Within r2SCAN+rVV10, Bi₂Ge₃Te₆ in #160 is found to have a calculated band gap E_g of 0.00 eV. Measurements on Bi2Ge3Te6 (R-3m) find a band gap of 0.24 eV (0 K).

Within hybrid DFT (HSE06), AuCrS₂ in #166 is found to have a calculated band gap E_g of 1.86 eV.

delafossite LuAgO₂ was studied in G0W0 with spin-orbit coupling, where its calculated band gap E_g equals 3.93 eV.

LaPdSiH in #187 was studied in hybrid DFT (HSE06), where its calculated band gap E_g equals 0.00 eV.

TlAlF₄ (thallium tetrafluoroaluminate) in #15 was studied in PBE0, where its calculated band gap E_g equals 6.31 eV.

Within hybrid DFT (HSE06), Cd₄Se₃S in #31 is found to have a calculated band gap E_g of 1.72 eV.

chalcopyrite silver gallium telluride was studied in r2SCANh, where its calculated band gap E_g equals 1.29 eV. Measurements on it find a band gap of 1.32 eV.

Hg3BeSe4 in P-43m was studied in hybrid DFT (HSE06), where its calculated band gap E_g equals 0.80 eV.

Within hybrid DFT (HSE06), Sr₂GdIrO₆ in #12 is found to have a calculated band gap E_g of 0.77 eV.

Within hybrid DFT (HSE06), Y₂Se₃ (yttrium(III) selenide) in #70 is found to have a calculated band gap E_g of 2.07 eV.

K2AgIrCl6 in P-3m1 was studied in hybrid DFT (HSE06), where its calculated band gap E_g equals 3.27 eV.

Sr₂PrInTe₅ in #36 was studied in hybrid DFT (HSE06) (remark: 4f levels left out), where its calculated band gap E_g equals 1.54 eV.

Within hybrid DFT (HSE06), ZnP in #61 is found to have a calculated band gap E_g of 1.42 eV.

MgW3O9 in P-3m1 was studied in hybrid DFT (HSE06), where its calculated band gap E_g equals 0.00 eV.

Within hybrid DFT (HSE06), clinopyroxene CaZnGe₂O₆ in #15 is found to have a calculated band gap E_g of 4.55 eV.

Within DFT (r2SCAN), RbInW₂O₈ in #164 is found to have a calculated band gap E_g of 5.24 eV.

Within DFT (r2SCAN), LiYB₁₂ in #225 is found to have a calculated band gap E_g of 0.00 eV.

GdPd₃ in #221 was studied in DFT (r2SCAN), where its calculated band gap E_g equals 0.00 eV.

chalcopyrite AgGaS2 in I-42d was studied in DD-r2SCANH with spin-orbit coupling, where its calculated band gap E_g equals 2.60 eV. As measured, AgGaS2 (I-42d) has a band gap of 2.67 eV.

Within hybrid DFT (HSE06), Ga₂GeTe in #122 is found to have a calculated band gap E_g of 0.96 eV.

Sr₄SnN₄ in #2 was studied in HSEsol, where its calculated band gap E_g equals 1.68 eV.

Within r2SCAN+U, Ca14CuHgO16 in Pmmm is found to have a calculated band gap E_g of 1.32 eV.

Within DFT (r2SCAN), Bi₂WO₆ (bismuth tungstate) in #41 is found to have a calculated band gap E_g of 2.47 eV.

Within r2SCAN+rVV10, ZnSiAsP in #9 is found to have a calculated band gap E_g of 1.36 eV.